crystal, space group, measured, theory, result
LaCu2In2, I4/mmm, -, DFT (r2SCAN), small-sphere absorption in water over the 400–700 nm range 20 μm²/μm³; small-sphere absorption in water over the 700–1350 nm range 7.0 μm²/μm³
Ca₂IrAu, "P4/mmm, tetragonal", -, DFT (r2SCAN), "plasma frequency 4.54 eV; rms electron group velocity at E_F 8.23 ×10⁵ m/s; ρ·λ 20.6 ×10⁻¹⁶ Ω m²; minimum plasma frequency 4.50 eV; ω_p,max 4.56 eV; ρλ product along the best axis 20.0 ×10⁻¹⁶ Ω m²"
TlCu₂MnCl₈, "P1̄, triclinic", -, r²SCAN+U+rVV10 shifted to the HSE06 gap, long-wavelength index of refraction 2.07; electronic dielectric constant 4.30; n(589 nm) 2.26; birefringence in the long-wavelength limit 0.264; birefringence Δn at 589 nm 0.552; absorption threshold for vertical transitions at α = 1 μm⁻¹ 1.76 eV
Ba₂YTaO₆, "Fm3̄m, cubic", -, DFT (r2SCAN), d_NN(Ta–O) 1.99 angstrom; d_NN(Y–O) 2.24 angstrom; d_NN(Ba–O) 2.99 angstrom
TlAg₂Np₃S₈, "R3m, rhombohedral", -, r²SCAN+rVV10, theoretical band-gap energy (incl. SOC) 0.00 eV
KIn₅S₈, "C2/m, monoclinic", -, DFT (r2SCAN), stiffness matrix element C11 91.0 GPa; stiffness matrix element C12 32.1 GPa; stiffness matrix element C13 21.5 GPa; stiffness matrix element C22 99.7 GPa; stiffness matrix element C23 20.5 GPa; stiffness matrix element C33 62.4 GPa
NpRh3Zn2, P-3m1, -, DFT (r2SCAN), theoretical band-gap energy (incl. SOC) 0.00 eV
La₂Zr₂O₇, "Cmc2₁, orthorhombic", -, r²SCAN+SOC, VB spin splitting 4 meV; spin-splitting energy ΔE (CB) 0.00 meV; spin-splitting strength α in the conduction band 0.07 eV Å
ZrPdAl₂, "Cmcm, orthorhombic", -, DFT (r2SCAN), "plasma frequency 3.89 eV; rms electron group velocity at E_F 5.27 ×10⁵ m/s; ρ·λ 18.5 ×10⁻¹⁶ Ω m²; minimum plasma frequency 3.55 eV; ω_p,max 4.27 eV; ρλ product along the best axis 15.5 ×10⁻¹⁶ Ω m²"
C₉H₁₅F₆N₃O₃PRe, "P2₁, monoclinic", -, r²SCAN+rVV10, mean Bader charge on fluorine atoms -0.83 e
NiAm6Si2S14, P3, -, DFT (r2SCAN), d_NN(Si–S) 2.08 angstrom; d_NN(Ni–S) 2.48 angstrom; d_NN(Am–S) 2.74 angstrom
Rb₂SnO₂S, "Cmcm, orthorhombic", -, DFT (r2SCAN), theoretical minimum vertical band gap in the presence of SOC 2.77 eV
ZnO, I4cm, "ZnO (P63mc): refractive index = 1.9197 (at 2000 nm, in the basal plane, minimum deviation in a prism); ZnO (zincite, P63mc): refractive index = 2 (at 656.3 nm, along c)", r²SCAN shifted to the HSE06 gap, refractive index at 589 nm (E ⊥ c) 1.94; index of refraction along c at a wavelength of 589 nm 1.98
MnAu4Al2, I4/mmm, -, r²SCAN+SOC, magnetocrystalline anisotropy energy per unit volume -2.32 MJ/m³; MCA energy -1.8 meV per magnetic atom
CaFeP₄O₁₂, "C2/c, monoclinic", -, r²SCAN+U, mean atomic volume 13.0 Å³ per atom
ZrNbNiSi2, C2/m, -, DFT (r2SCAN), lightness (L*) 75; a* (CIELAB colour) 0.00; CIELAB b* 4; CIELAB chroma 4